{"formula": "orthorhombic Ba4Ru3O10", "sg": "Cmce", "xc": "revTPSS", "cell volume per atom [Å^3/atom]": 15}
{"formula": "WAl4", "sg": "Cm", "xc": "revPBE", "total magnetic moment per atom [μ_B/atom]": 0.0}
{"formula": "CoSb3 skutterudite", "case": "on the r2SCAN structure", "xc": "B3LYP", "theoretical VBM–CBM gap [eV]": 1.0, "expt.": "band gap 0.03 eV (skutterudite, ultraviolet photoemission spectroscopy)"}
{"formula": "A15-type V3Ge", "xc": "PET-OMat (a learned potential that was trained on PBE), at its own relaxed structure and not DFT's", "formation energy per atom [eV/atom]": -0.3, "expt.": "formation enthalpy -0.3659 eV/atom (cubic, 298 K)"}